We ran v2-sregTM on tetragonal V6MoFe [#123] (+2.4% (001) biaxial strain) and found that its calculated bandgap energy is 0.0 eV.
When tetragonal WFeIr2 [#123] (constrained to the NbFeIr2 lattice) is calculated with DFT-PBEsol, the average nearest-neighbour interatomic distance is 2.688 Å and the average W-site bond length (12 nearest neighbors) is 2.694 Å.
We ran DFT-PBEsol on tetragonal Fe6Co2MnNi [#107] (57% unlike-species pairs, I4mm ordering) and found that its volume is 11 Å3/atom.
When trigonal Sr3PbSn2O9 [#164] (at 8 GPa) is calculated with DFT-PBEsol, the volume is 13 Å3/atom.
We ran rVV10 on triclinic C4H5NO4S [#2] (-1% (100) biaxial strain) (remark: doubtful) and found that its electron effective mass m* is 2.75 mₑ.
We ran SCAN+rVV10 on SrMgZnSi2 [P42/mmc] (remark: doubtful: it includes the strain energy of another functional's geometry) and found that its E − E(I-4m2 ordering) is 12.70 meV/atom.
When trigonal Pt3ZrTeSe7 [#156] (at 1 GPa) is calculated with r2SCAN+D3(BJ), the mean density of states in a window of roughly ±0.4 eV centred on E_F is 0.261 states/eV per atom.
We ran DFT-r2SCAN on rhombohedral MgAlInHfO6 [#146] and found that its electron effective mass m* is 0.41 mₑ.
We ran DFT-r2SCAN on orthorhombic ZrAu3 [#59] (-1.5% (010) biaxial strain) and found that its maximum distance from Au to its first-shell neighbors is 3.187 Å and its strain along the (010) plane normal is 2.144 %.
When orthorhombic SrHgGeSe4 [#40] is calculated with DFT-PBEsol, the calculated bandgap energy is 1.1 eV. When it is measured, the band gap is 2.42 eV (powder).
We ran DFT-HSE06 on Mo2FeGaN [P4/mmm] (remark: doubtful) and found that its calculated bandgap energy is 0.0 eV.
When monoclinic MnRhCl6 [#5] (spiral magnetic structure, 120° turn angle) is calculated with DFT (LDA), the highest spin moment of any atom is 3.640 Bohr magnetons and the E − E(FM start) is 3.139 meV per Mn atom.
When orthorhombic CuSiO3 [#51] (-2.4% (001) biaxial strain) is calculated with mBEEF (remark: not the ground state; doubtful), the directionally averaged hole effective mass (harmonic mean) is 2.034 mₑ.
When hexagonal PtNi3Si2 [#187] is calculated with DFT-r2SCAN, the volume is 12 Å3/atom.
When tetragonal Al2Cu [#139] is calculated with r2SCAN+D3(BJ) (remark: doubtful: it includes the strain energy of another functional's geometry), the structural energy difference relative to the I4/mcm form is 64.78 meV/atom.
When Cs2WI6 [Fm-3m] is calculated with DFT-r2SCAN, the lowest optical phonon frequency at Γ (imaginary shown as negative) is 26.95 cm⁻¹.
We ran LAK on delafossite CuAlO2 [#166] (+2% [0001] uniaxial strain, lateral dimensions fixed) and found that its calculated direct band gap is 3.059 eV.
When monoclinic HfPdAu6 [#12] (83% unlike-species pairs, C2/m ordering) is calculated with DFT-HSE06 (remark: doubtful: it includes the strain energy of another functional's geometry), the E_rel (reference: C2/m ordering, 50% unlike pairs) is 27.08 meV/atom.
When MgGeO3 [P21/m] is calculated with MACE-MPA-0+D3(BJ) (machine-learned potential), the volume is 12 Å3/atom. Measurements on MgGeO3 (C2/c) find a volume of 10.88 Å³/atom (293 K, diffraction).
When YV2O6 [C2/m] is calculated with DFT-PBEsol, the heat of formation is -2.7 eV/atom.
We ran rev-vdW-DF2 on trigonal SnTiPtSe6 [#163] and found that its mean density of states in a window of roughly ±0.4 eV centred on E_F is 0.411 states/eV per atom and its E − E(P312 ordering) is -4.689 meV/atom.
When orthorhombic Ta2Pt2GeSi [#26] is calculated with MACE-MPA-0 (machine-learned potential), the lowest optical phonon frequency at Γ (imaginary shown as negative) is 65.21 cm⁻¹.
When CsVCl6 [F-43m] is calculated with DFT-HSE06 (remark: doubtful), the directionally averaged hole effective mass (harmonic mean) is 2.923 mₑ.
We ran DFT-PBEsol on cubic PbNiO3 [#221] (remark: without LO-TO splitting) and found that its ω_max(Γ) is 554 cm⁻¹.